When CuGeSr in P6₃/mmc, no. 194 is calculated with DFT (PBEsol), the a is 4.139 angstrom, the unit-cell edge length c is 9.205 angstrom, the theoretical density is 5.443 g/cm³ and the nearest-neighbor distance averaged over all atoms is 2.699 angstrom. We ran DFT (PBEsol) on CoIrMgSn in F4̄3m, no. 216 and found that its a is 6.186 angstrom, its theoretical density is 11.06 g/cm³, its nearest-neighbor distance averaged over all atoms is 2.679 angstrom, its minimum first-shell coordination distance d_min of Ir is 2.679 angstrom and its longest Ir–neighbour distance in the first coordination sphere is 2.679 angstrom. We ran r²SCAN+rVV10 on Se₂Te₄W₃ in P6̄m2, no. 187 (+2% biaxial strain in the (0001) plane) and found that its a is 3.527 angstrom, its unit-cell edge length c is 21.39 angstrom, its theoretical density is 8.791 g/cm³, its nearest-neighbor distance averaged over all atoms is 2.678 angstrom, its minimum first-shell coordination distance d_min of Se is 2.587 angstrom and its longest Se–neighbour distance in the first coordination sphere is 2.587 angstrom. We ran r2SCAN meta-GGA on Ag₅Li₃ in P4/mmm, no. 123 (+0.5% biaxial strain in the (110) plane) and found that its a is 2.895 angstrom, its unit-cell edge length c is 16.81 angstrom, its theoretical density is 6.600 g/cm³, its nearest-neighbor distance averaged over all atoms is 2.830 angstrom, its minimum first-shell coordination distance d_min of Ag is 2.765 angstrom and its longest Ag–neighbour distance in the first coordination sphere is 2.923 angstrom. When C₂H₃AgClN in P2₁/m, no. 11 (at 3 GPa) is calculated with HSE06+D3, the a is 3.665 angstrom, the lattice parameter b is 5.963 angstrom, the unit-cell edge length c is 8.922 angstrom, the theoretical density is 3.166 g/cm³, the nearest-neighbor distance averaged over all atoms is 1.384 angstrom and the minimum first-shell coordination distance d_min of Ag is 2.036 angstrom. We ran r2SCAN meta-GGA on Mo2GaC in R3m and found that its a is 3.027 angstrom, its unit-cell edge length c is 19.92 angstrom, its theoretical density is 8.620 g/cm³ and its nearest-neighbor distance averaged over all atoms is 2.271 angstrom. Measurements on Mo2GaC (P63/mmc) find a density of 8.79 g/cm³ (theoretical density from lattice parameters). When Ag₂ZnSnS₄ (silver zinc tin sulfide) in Fmm2, no. 42 is calculated with DFT (PBEsol), the a is 7.741 angstrom, the lattice parameter b is 7.743 angstrom, the unit-cell edge length c is 11.88 angstrom, the theoretical density is 4.927 g/cm³ and the nearest-neighbor distance averaged over all atoms is 2.392 angstrom. When Ag2ZnSnS4 (pirquitasite, I-4) is measured, the density is 4.822 g/cm³ (calculated from X-ray cell, X-ray diffraction). When FeB-type hafnium monosilicide is calculated with DFT (PBEsol), the a is 6.823 angstrom, the lattice parameter b is 3.758 angstrom, the unit-cell edge length c is 5.202 angstrom, the theoretical density is 10.29 g/cm³ and the nearest-neighbor distance averaged over all atoms is 2.568 angstrom. When it is measured, a = 6.889, b = 3.772, c = 5.223 Å (diffraction, on the paper's own axes) and the density is 10.27 g/cm³ (FeB type). When PbPd₂ in P6₃/mmc, no. 194 is calculated with r2SCAN meta-GGA, the a is 4.660 angstrom, the unit-cell edge length c is 5.751 angstrom, the theoretical density is 12.90 g/cm³, the nearest-neighbor distance averaged over all atoms is 2.752 angstrom, the minimum first-shell coordination distance d_min of Pd is 2.690 angstrom and the longest Pd–neighbour distance in the first coordination sphere is 3.050 angstrom. When AgAlCd₂Se₄ in Cm, no. 8 is calculated with HSE06 hybrid DFT, the a is 15.46 angstrom, the lattice parameter b is 4.183 angstrom, the unit-cell edge length c is 7.437 angstrom, the theoretical density is 5.198 g/cm³, the nearest-neighbor distance averaged over all atoms is 2.501 angstrom and the conventional unit cell angle β is 116.2 °. We ran r2SCAN meta-GGA on TaP (tantalum phosphide) in Cmcm, no. 63 (+2% biaxial strain in the (001) plane) and found that its a is 3.255 angstrom, its lattice parameter b is 9.096 angstrom, its unit-cell edge length c is 4.347 angstrom, its theoretical density is 10.94 g/cm³, its nearest-neighbor distance averaged over all atoms is 2.519 angstrom and its minimum first-shell coordination distance d_min of P is 2.519 angstrom. Experiment gives unstrained TaP (tetragonal, I41md) a density of 11.15 g/cm³ (theoretical density). When Na₂O (sodium oxide) in Fd3̄m, no. 227 (+2% biaxial strain in the (111) plane) is calculated with HSE06 hybrid DFT, the a is 9.984 angstrom, the theoretical density is 0.828 g/cm³, the nearest-neighbor distance averaged over all atoms is 2.159 angstrom, the minimum first-shell coordination distance d_min of O is 2.153 angstrom, the longest O–neighbour distance in the first coordination sphere is 2.165 angstrom and the εzz (z normal to the (111) plane) is -2.298 %. Measurements on unstrained Na2O (fluorite, Fm-3m) find a density of 2.39 g/cm³ (X-ray). When MnFeB8 in P2/m is calculated with r2SCAN meta-GGA, the a is 4.552 angstrom, the lattice parameter b is 2.974 angstrom, the unit-cell edge length c is 5.284 angstrom, the theoretical density is 4.579 g/cm³, the nearest-neighbor distance averaged over all atoms is 1.760 angstrom and the conventional unit cell angle β is 90.07 °. When Ba₃HfO₉Sc₂ in P3̄m1, no. 164 (+0.5% biaxial strain in the (0001) plane) is calculated with r2SCAN meta-GGA, the a is 5.939 angstrom, the unit-cell edge length c is 7.221 angstrom, the theoretical density is 6.205 g/cm³, the nearest-neighbor distance averaged over all atoms is 2.253 angstrom, the minimum first-shell coordination distance d_min of Sc is 2.099 angstrom and the longest Sc–neighbour distance in the first coordination sphere is 2.116 angstrom. When Al₂B₂Fe in P4/mbm, no. 127 is calculated with r2SCAN meta-GGA, the a is 5.497 angstrom, the unit-cell edge length c is 3.143 angstrom, the theoretical density is 4.596 g/cm³ and the nearest-neighbor distance averaged over all atoms is 2.022 angstrom. When an atomically thin sheet of ReS₃SeW (-2% uniaxial strain along a shortest lattice vector) is calculated with r2SCAN meta-GGA, the a is 3.119 angstrom, the lattice parameter b is 5.653 angstrom, the nearest-neighbor distance averaged over all atoms is 2.409 angstrom, the separation of the outermost nuclei along the surface normal is 3.289 angstrom, the minimum first-shell coordination distance d_min of Re is 2.373 angstrom and the longest Re–neighbour distance in the first coordination sphere is 2.534 angstrom. We ran HSE06+D3 on C₄H₅NO₄S in P1̄, no. 2 (+4.5% biaxial strain in the (001) plane) and found that its a is 6.678 angstrom, its lattice parameter b is 7.680 angstrom, its unit-cell edge length c is 7.409 angstrom, its theoretical density is 1.706 g/cm³, its nearest-neighbor distance averaged over all atoms is 1.201 angstrom and its minimum first-shell coordination distance d_min of N is 1.043 angstrom. Measurements on C4H5NO4S (P-1) find a = 6.331, b = 7.472, c = 7.715 Å (150 K, X-ray diffraction, on the paper's own axes). We ran DFT (PBEsol) on AsP in C2/m, no. 12 and found that its a is 6.719 angstrom, its lattice parameter b is 3.627 angstrom, its unit-cell edge length c is 6.300 angstrom, its theoretical density is 4.818 g/cm³, its nearest-neighbor distance averaged over all atoms is 2.359 angstrom and its conventional unit cell angle β is 108.1 °. When V2B in I4/mcm (at 10 GPa) is calculated with r2SCAN meta-GGA, the a is 5.269 angstrom, the unit-cell edge length c is 4.348 angstrom, the theoretical density is 6.202 g/cm³, the nearest-neighbor distance averaged over all atoms is 2.224 angstrom, the minimum first-shell coordination distance d_min of V is 2.250 angstrom and the longest V–neighbour distance in the first coordination sphere is 2.786 angstrom. We ran HSE06+D3 on Br₂HfS₂ in C2/m, no. 12 and found that its a is 6.694 angstrom, its lattice parameter b is 11.95 angstrom, its unit-cell edge length c is 7.124 angstrom, its theoretical density is 5.013 g/cm³, its nearest-neighbor distance averaged over all atoms is 2.404 angstrom and its conventional unit cell angle β is 110.7 °. When CrB-type tantalum monoboride (+0.5% biaxial strain in the (001) plane) is calculated with r2SCAN meta-GGA, the a is 3.298 angstrom, the lattice parameter b is 8.736 angstrom, the unit-cell edge length c is 3.148 angstrom, the theoretical density is 14.04 g/cm³, the nearest-neighbor distance averaged over all atoms is 2.143 angstrom and the minimum first-shell coordination distance d_min of Ta is 2.400 angstrom. Measurements on TaB (Cmcm) find a = 3.279, b = 8.67, c = 3.155 Å (polycrystal, X-ray diffraction, on the paper's own axes). Measurements on unstrained TaB (Cmcm) find a density of 14.3 g/cm³ (given as specific gravity). We ran r2SCAN meta-GGA on Br₆KV₂ in P3̄1m, no. 162 (no spin) and found that its a is 6.269 angstrom, its unit-cell edge length c is 7.933 angstrom, its theoretical density is 3.815 g/cm³ and its nearest-neighbor distance averaged over all atoms is 2.627 angstrom. When Al₉MoNiTa in R3, no. 146 is calculated with r2SCAN meta-GGA, the a is 4.873 angstrom, the unit-cell edge length c is 26.28 angstrom, the theoretical density is 5.332 g/cm³, the nearest-neighbor distance averaged over all atoms is 2.670 angstrom, the minimum first-shell coordination distance d_min of Ta is 2.726 angstrom and the longest Ta–neighbour distance in the first coordination sphere is 2.815 angstrom. When CrNi₃Te₄ in R3m, no. 160 (spins 120° spiral) is calculated with DFT (PBEsol), the a is 7.919 angstrom, the unit-cell edge length c is 9.717 angstrom, the theoretical density is 6.972 g/cm³ and the nearest-neighbor distance averaged over all atoms is 2.459 angstrom. We ran r²SCAN+D3(BJ) on C₁₂H₁₆CdN₂S₈ in C2/m, no. 12 (+1.6% biaxial strain in the (010) plane) and found that its a is 16.94 angstrom, its lattice parameter b is 7.722 angstrom, its unit-cell edge length c is 9.491 angstrom, its theoretical density is 1.727 g/cm³, its nearest-neighbor distance averaged over all atoms is 1.313 angstrom and its minimum first-shell coordination distance d_min of N is 1.334 angstrom. When Y2Pt in Pnma is calculated with r2SCAN meta-GGA, the a is 7.153 angstrom, the lattice parameter b is 4.790 angstrom, the unit-cell edge length c is 8.821 angstrom, the theoretical density is 8.194 g/cm³ and the nearest-neighbor distance averaged over all atoms is 2.838 angstrom. When Co₂O₃Rb in R3̄m, no. 166 is calculated with PBE+U, the a is 5.758 angstrom and the unit-cell edge length c is 19.44 angstrom. We ran HSE06 hybrid DFT on GaInO₃ in P6₁, no. 169 and found that its a is 6.039 angstrom, its unit-cell edge length c is 15.21 angstrom, its theoretical density is 4.823 g/cm³, its nearest-neighbor distance averaged over all atoms is 1.881 angstrom, its minimum first-shell coordination distance d_min of O is 1.819 angstrom and its longest O–neighbour distance in the first coordination sphere is 1.895 angstrom. When Hf3Mo2Se9Te in P3m1 (at 1 GPa) is calculated with r²SCAN+rVV10, the a is 3.610 angstrom, the unit-cell edge length c is 30.66 angstrom, the theoretical density is 7.515 g/cm³, the nearest-neighbor distance averaged over all atoms is 2.624 angstrom, the minimum first-shell coordination distance d_min of Te is 2.761 angstrom and the longest Te–neighbour distance in the first coordination sphere is 2.761 angstrom. We ran HSE06 hybrid DFT on Al₃Ga₄In₃P₄Sb₆ in Cm, no. 8 (at 3 GPa) and found that its a is 34.29 angstrom, its lattice parameter b is 4.170 angstrom, its unit-cell edge length c is 7.215 angstrom, its theoretical density is 5.031 g/cm³, its nearest-neighbor distance averaged over all atoms is 2.471 angstrom and its minimum first-shell coordination distance d_min of Ga is 2.339 angstrom. When AlB₂Fe₂ MAB phase (+1.6% biaxial strain in the (001) plane) is calculated with DFT (PBEsol), the a is 2.941 angstrom, the lattice parameter b is 11.17 angstrom, the unit-cell edge length c is 2.757 angstrom, the theoretical density is 5.875 g/cm³, the nearest-neighbor distance averaged over all atoms is 2.016 angstrom and the minimum first-shell coordination distance d_min of Al is 2.307 angstrom. In the lab, AlB2Fe2 (Cmmm) shows a = 2.925, b = 11.033, c = 2.868 Å (neutron powder diffraction, on the paper's own axes). We ran HSE06+D3 on C4H20Cl6Ir2O6 in P-1 (+1.5% uniaxial strain along [100]) and found that its a is 7.233 angstrom, its lattice parameter b is 7.420 angstrom, its unit-cell edge length c is 8.546 angstrom, its theoretical density is 2.977 g/cm³, its nearest-neighbor distance averaged over all atoms is 1.286 angstrom and its minimum first-shell coordination distance d_min of C is 1.080 angstrom. Experimentally, C4H20Cl6Ir2O6 (P-1) has a = 7.144, b = 7.488, c = 8.636 Å (single crystal, 100 K, single-crystal X-ray diffraction, on the paper's own axes).